As measured, unstrained SbSeBr (SbSI type, Pnma) has a band gap of 1.84 eV. At the DFT (LDA) level, SbSeBr [P63mc] (on the lattice of SbSeCl) shows a theoretical band gap of 0.7 eV.

According to r2SCAN+rVV10+SOC, Cu2ZrTe3 [C2/m, monoclinic] (at 2 gigapascals) has a theoretical band gap of 0.0 eV.

At the HISS+SOC level, IrSnTe [P21/c] shows a theoretical band gap of 0.6 eV.

According to optB88-vdW, SnSiS4 [I-4] (remark: doubtful: it relaxed to a cell whose proportions differ from the given one's by over 8%) has a theoretical band gap of 1.6 eV.

At the HSE12s+SOC level, Sb2AsS2 [C2/m, monoclinic] (at 1 gigapascals) shows a theoretical band gap of 0.5 eV.

As measured, AgIO4 (I41/a) has a band gap of 1.69 eV (direct). At the DFT-PBEsol level, scheelite-type silver periodate shows a theoretical band gap of 0.0 eV.

According to DFT (LDA), half-Heusler HfPdSn [F-43m, cubic] has a theoretical band gap of 0.4 eV.

According to rVV10, TaNi2B4 [Immm, orthorhombic] has a theoretical band gap of 0.0 eV.

According to HSE06+D3(BJ), La4AsPI4 [C2/m] has a theoretical band gap of 0.0 eV.

As measured, RuAl (Pm-3m) has a band gap of 0 eV (metallic, no gap). At the AM05 level, RuAl [Pmmn] shows a theoretical band gap of 0.0 eV.

At the GW (G0W0@HSE06) level, ordered Sn0.5Ge0.5O2 [Cmmm, orthorhombic] ((001) in-plane biaxial strain of +1.5%) shows a theoretical band gap of 3.5 eV.

At the DFT-HSE06 level, MgZn3Zr4Rh4 [I4mm] (-1.6% uniaxial strain along [001]) shows a theoretical band gap of 0.0 eV.